Crystal  Space group  Functional  Remark  Result  experiment
ThIrGe3  I4mm, #107  r2SCAN+rVV10  -  net magnetic moment μ 0.00 μB per atom  -
HF with O=C(O)C(Cl)(Cl)Cl at 220 °C and 1500 Pa  -  PySCF (B3LYP, small basis)  the pressure is the additive's, beside 1,000 Pa of HF  additive-assisted transition-state energy on nitride -0.42 eV; proportion of the nitride etch rate attributable to the co-reactant 0.47; co-reactant-assisted TS energy on oxide 0.03 eV; log₁₀ of the etch rate R_nitride in nm·min⁻¹ -2.24; log₁₀ S (selectivity for nitride) 2.32  -
InRhV2O8  C2/m, #12  r²SCAN  -  volume per atom 12.7 Å³ per atom  -
cadmium metaarsenate  P-31m, #162  r2SCAN+rVV10  -  volume per atom 11.0 Å³ per atom  volume 10.91 Å³/atom (293 K, diffraction)
(311)-oriented C15 HfW2 surface  -  PBE  -  surface energy γ 3.02 J/m^2  -
type-B CoSi2 on silicon doped at 2 × 10²⁰ cm⁻³ with boron occupying 1/3 of the sites in plane 0  -  PBEsol interface lineup with HSE06 bulk band edges including spin-orbit coupling  -  electron Schottky barrier 0.768 eV  -
CuGaO2, doped with 10^20.1 cm⁻³ Mg, grown at 1100 °C with anion share 0.8 and copper share 1  -  Ours   (r2SCAN)  a lower limit  base-10 logarithm of the equilibrium solubility in cm⁻³ 21.50  -
PbSbO3Cl  R-3, #148  HSE06+D3  -  calculated electronic band gap 4.01 eV  -
(001)-oriented TlBi(AsO4)2 surface  I-4, #82  r2SCAN+rVV10  -  ionisation energy I at the semilocal level 7.79 eV; semi-local DFT electron affinity (EA) 5.92 eV  -
complex of a 4-fold coordinated vacancy with neighboring Al and Mg atoms in Y2O3 for Δμ(O) = −4 eV  -  VASP (PBEsol, Makov-Payne)  -  thermodynamic trap depth for the first electron 0.834 eV; defect correlation energy U 0.299 eV  -
LaPt4B4  P42/n, #86  r²SCAN  -  calculated density 12.82 g cm⁻³; E_hull (compound itself excluded from the hull) 116 meV/atom; cohesive energy per atom 6.27 eV per atom; density of states at the Fermi level 0.25 per eV per atom  -
Na2BaO2  P-3m1, #164  r²SCAN  -  net magnetic moment μ 0.00 μB per atom  -